DFT (r2SCAN) run on Cr5RbS8 (C2/m), ε_biax = +1.5% in the (001) plane finished: average volume per atom = 19 Å³/atom [experiment: unstrained Cr5RbS8 (C2/m): volume = 18.40 Å³/atom (diffraction)]
DFT (PBEsol) run on AgC2N3 (Pnma), pressure: 8 GPa finished: average volume per atom = 11 Å³/atom [experiment: AgC2N3 (Pnma) at ambient pressure: volume = 14.53 Å³/atom (diffraction)]